We ran WC on a neutral titanium-on-aluminum antisite in Ti3Nb2Al2C3 in R-3m (calculated in a cell of 40 atoms) and found that its density of states within about 0.4 eV of the Fermi level is 0.437 states/eV per atom. When Ba2CaScTi2O9 in P-3m1 is calculated with HSE06, the formation energy is -3.07 eV per atom. We ran PBEsol on a neutral magnesium-on-cerium antisite in MgCe in Pm-3m (calculated in a cell of 32 atoms) (remark: doubtful) and found that its mean outward shift of the defect site's first shell of neighbours is -0.077 Å and its largest shift of a host atom is 0.077 Å. We ran r2SCAN+D3(BJ) on ordered In0.8Ga0.2P0.6Sb0.4 in I-4m2 and found that its calculated widest gap near the Fermi level is 0.253 eV and its calculated gap between filled and empty levels is 0.253 eV. Measurements on TiS2 (P-3m1) find a band gap of 0.3 eV (give or take 0.1, an indirect gap, at an unstated temperature, by angle-resolved photoemission, on a nearly stoichiometric sample). When TiS2 in C2/m is calculated with HSE06+D3(BJ), the calculated band gap is 0.55 eV. We ran HSE06 on a tin atom occupying a tantalum lattice site in CuTa2O6 in Immm (1 of 8 replaced) (remark: doubtful: it includes the strain energy of another functional's geometry) and found that its substitution energy is 7.33 eV. We ran AM05 on LaPd5Ag2(1 0 0) surface in I4/mmm (t_film = 6.2 Å) and found that its density of states within about 0.2 eV of the Fermi level is 0.389 states/eV per atom. We ran optB88-vdW on Ru3Co2Al5 in P2/m and found that its density of states within about 0.4 eV of the Fermi level is 0.696 states/eV per atom. We ran WC on the (100) surface of VWMoGe6 in Fmm2 (9.3 Å film) and found that its calculated band gap is 0.00 eV. When a neutral gold-on-zinc antisite in TiAuZn2 in Fm-3m (32-atom supercell, referenced to the pure elements) is calculated with BLYP (remark: doubtful: it includes the strain energy of another functional's geometry), the formation energy is 0.06 eV. We ran PBEsol on Sc8Se in P-62m and found that its volume is 22.4 Å³ per atom. We ran PBEsol on TiW6(11-20) surface in R-3 (t_film = 11.8 Å) and found that its density of states within about 0.2 eV of the Fermi level is 0.734 states/eV per atom. When RuNiSi in Pnma is calculated with HSE12s, the calculated band gap is 0.00 eV. When Hf6Ta2Si2GeC in C2 is calculated with PBEsol, the longitudinal speed of sound in a polycrystal is 5.010 km/s, the transverse speed of sound in a polycrystal is 2.985 km/s and the elastic Debye temperature is 384.6 K. When a (010)-oriented slab of Nb2C (slab thickness of about 8 Å) is calculated with HISS (remark: doubtful: this k-mesh is coarse for a metal), the work function is 3.18 eV. We ran r2SCAN on Au2Cu3In(10-10) surface in P-62m (t_film = 12.7 Å) (remark: doubtful: the cells may differ in a second way, such as a distortion that only some of them made, so their differences needn't come from the stated change) and found that its density of states within about 0.2 eV of the Fermi level is 0.289 states/eV per atom.